First-principles data

Q: What does r2SCAN give for Ca2PdGe2 in C2/m?
A: The magnetic moment is 0.00 μB per atom.

Q: What does r2SCAN+rVV10 give for Cs2NaMoBr6 in Fm-3m (remark: the magnetic order is undecided)?
A: The magnetic moment is 0.00 μB per atom.

Task: estimate the r2SCAN result for LiS₂Sb in Pna2₁, No. 33.
Answer: density 3.65 g/cm³, energy above competing phases 34 meV/atom and cohesive energy 3.26 eV/atom

Q: What does r2SCAN give for LiCoRhO4 in Imma?
A: The density is 5.56 g/cm³, the energy above competing phases is 40 meV/atom, the cohesive energy is 4.67 eV/atom and the states at Fermi level is 0.59 per eV per atom.

Q: What does r2SCAN+D4 give for AlOF in P3m1?
A: The density is 3.21 g/cm³ and the energy above competing phases is 245 meV/atom.

Task: estimate the r2SCAN result for LaNi2As2 in I4/mmm.
Answer: density 7.77 g/cm³, cohesive energy 4.69 eV/atom and states at Fermi level 0.50 per eV per atom

Q: What does r2SCAN+U give for MnMoO₆Sr₂ in P2₁/c, No. 14?
A: The largest atomic moment is 4.16 μB, the magnetisation is 0.00 T and the lead of parallel spins over the best other order is -14 meV per magnetic atom.
As measured, it has an ordered moment of 4.17 μB (for Mn, 1.8 K, neutron powder diffraction).

Q: What does r2SCAN give for cubic Laves phase Co₂Y (non-spin-polarized)?
A: The bulk modulus is 145 GPa.

Q: What does HSE06 give for Ge2RuI6 in C2/m?
A: The computed least direct gap is 1.29 eV.

Q: What does r2SCAN+U give for Cl₄CrCs₂I₂ in I4/mmm, No. 139?
A: The formation energy is -1.47 eV per atom.

Q: What does HSE06 give for Ba3In2O6 in I4/mmm?
A: The formation energy is -2.20 eV per atom.

Q: What does r2SCAN+rVV10 give for H₄MnN₂ in Ibam, No. 72?
A: The computed least direct gap is 2.26 eV.